At the HSE06 hybrid DFT level, Al$_2$In$_2$AsSb$_3$ (space group C2) shows a V/N of 30.2 Å³/atom.
At the DFT (PBEsol) level, magnesium selenide (MgSe) (space group R3m) (+1% uniaxial strain along [1-100]) shows a V/N of 26.2 Å³/atom.
According to DFT (PBEsol), RhNiSi$_4$ (space group R$\bar{3}$m) has a V/N of 14.0 Å³/atom.
At the MACE-MPA-0 (machine-learned potential) level, SnPbSe$_4$O$_{12}$ (space group P$\bar{1}$) shows a V/N of 16.9 Å³/atom.
According to EAM (force field), Ta$_5$Fe (space group P4/mmm) has a V/N of 16.6 Å³/atom.
At the SevenNet-l3i5 (machine-learned potential) level, AuSnAs (space group C2) shows a V/N of 26.7 Å³/atom.
According to HSE06 hybrid DFT, Cd$_2$SnPbGe$_2$P$_2$As$_2$ (space group P1) (-0.8% biaxial strain in the (100) plane) has a V/N of 24.2 Å³/atom.
According to HSE06 hybrid DFT, PbCl$_3$ (space group Fm$\bar{3}$m) has a V/N of 38.9 Å³/atom.
According to DFT-LDA, ordered Hg$_{0.25}$Zn$_{0.75}$S (space group Cm) (at 0.5 GPa) has a V/N of 20.2 Å³/atom.
At the HISS level, AlRh$_2$NiC (space group P4/mmm) shows a V/N of 11.8 Å³/atom.
At the r²SCAN+SOC level, CsRb$_2$TlCl$_6$ (space group R3) shows a V/N of 37.4 Å³/atom.
At the rVV10 level, HfTiSe$_2$Te$_2$ (space group Pm) (+1.5% biaxial strain in the (100) plane) shows a V/N of 27.5 Å³/atom.
At the r2SCAN meta-GGA level, CaVO$_3$ (space group Cmcm) shows a V/N of 16.7 Å³/atom.
At the GFN1-xTB (tight binding) level, platinum(II) sulfide (PtS) (space group P4$_2$/m) (-4.5% uniaxial strain along [110]) shows a V/N of 17.7 Å³/atom. In the lab, unstrained PtS (P42/mmc) shows a volume of 18.36 Å³/atom (diffraction).
According to r²SCAN+rVV10, CaSn$_2$Br$_6$ (space group R$\bar{3}$m) has a V/N of 33.3 Å³/atom.
According to HISS, Pb$_2$TiSe$_2$S$_2$ (space group Fmm2) has a V/N of 30.4 Å³/atom.
According to PET-OMat-S (machine-learned potential), AuMgBi (space group R$\bar{3}$m) has a V/N of 25.6 Å³/atom.
According to SevenNet-l3i5 (machine-learned potential), ordered BeS$_{0.5}$Se$_{0.5}$ (space group I$\bar{4}$2d) (at 8 GPa) has a V/N of 14.6 Å³/atom.
At the rev-vdW-DF2 level, Cd3Zn2Se3STe (space group Cm) (-1% uniaxial strain along [010]) shows a V/N of 27.3 Å³/atom.
According to SevenNet-0 (machine-learned potential), NaInSnF6 (space group P312) has a V/N of 18.8 Å³/atom.
According to HISS, BaSrAg$_2$Ga$_6$ (space group Amm2) has a V/N of 22.3 Å³/atom.
At the r2SCAN meta-GGA level, ZrGe2N4 (space group R3m) shows a V/N of 11.4 Å³/atom.
At the TM level, TaNb$_5$S$_6$ (space group P$\bar{3}$1m) shows a V/N of 15.3 Å³/atom.
At the r2SCAN meta-GGA level, Sr2BN2H (space group R-3m) shows a V/N of 18.7 Å³/atom.
At the r2SCAN meta-GGA level, WGe$_5$C$_6$ (space group C222) (at 3 GPa) shows a V/N of 12.2 Å³/atom.
At the vdW-DF2 level, FrCs$_3$CuBr$_3$ (space group Amm2) shows a V/N of 52.0 Å³/atom.
According to SOGGA, Hg$_2$GeSiAs$_4$ (space group I$\bar{4}$) (-2% uniaxial strain along [001]) has a V/N of 24.1 Å³/atom.
According to PET-MAD-S 1.6 (machine-learned potential), Na$_2$InGaSe$_4$ (space group I$\bar{4}$2m) has a V/N of 28.5 Å³/atom.
According to rVV10, As$_4$Se$_3$SCl$_4$ (space group Cm) has a V/N of 24.8 Å³/atom.
At the PBEsol0 level, BaTiPb2O6 (space group P4mm) shows a V/N of 14.1 Å³/atom.
At the DFT (PBEsol) level, Cu$_2$SiS$_3$ (space group Cmc2$_1$) (+1.5% biaxial strain in the (010) plane) shows a V/N of 17.4 Å³/atom.
According to DFT (PBEsol), ZrCoZn (space group Cmcm) has a V/N of 14.9 Å³/atom.